Calculated properties

Task: estimate the r2SCAN+rVV10 result for tetragonal HgMgLi2Sb2 [P-4m2, No. 115].
Answer: volumetric mass density 5.49 g/cm3, decomposition energy ΔEd (compound minus competing phases) 22 meV per atom and cohesive energy (E_coh) 2.38 eV atom⁻¹

Task: estimate the HSE06 result for orthorhombic Y2NI2F [Pccm, No. 49].
Answer: calculated smallest direct gap 4.01 eV

Task: estimate the r²SCAN result for cubic TlNaRb2F6 [Fm-3m, No. 225].
Answer: volumetric mass density 5.00 g/cm3, decomposition energy ΔEd (compound minus competing phases) -26 meV per atom and cohesive energy (E_coh) 3.67 eV atom⁻¹

Task: estimate the PBEsol, fully quasi-harmonic result for tetragonal AlBe2Pt5Sc2 [P4/mbm, No. 127].
Answer: PBEsol orientation-averaged coefficient of linear thermal expansion α at 300 K in the full quasiharmonic approximation 9.3 ppm/°C

Q: What does r²SCAN give for rhombohedral IrMgBiNaO6 [R3, No. 146]?
A: The energy change from FM to the most stable non-FM ordering is -99 meV per magnetic atom.

Task: estimate the r2SCAN+U result for double perovskite MoNiSr2O6 [I4/m, No. 87].
Answer: highest magnetic moment on any atom 1.70 μ_B, net magnetization 0.00 T and energy change from FM to the most stable non-FM ordering -17 meV per magnetic atom
In experiments on MoNiSr2O6 (I4/m), the ordered moment is 1.92 μB (for Ni, 2 K, neutron powder diffraction).

Task: estimate the r²SCAN result for cubic Ru2TmSb [Fm-3m, No. 225].
Answer: heat of formation -0.55 eV atom⁻¹

Task: estimate the r²SCAN result for trigonal PuNa2F6 [P-3, No. 147].
Answer: heat of formation -3.55 eV atom⁻¹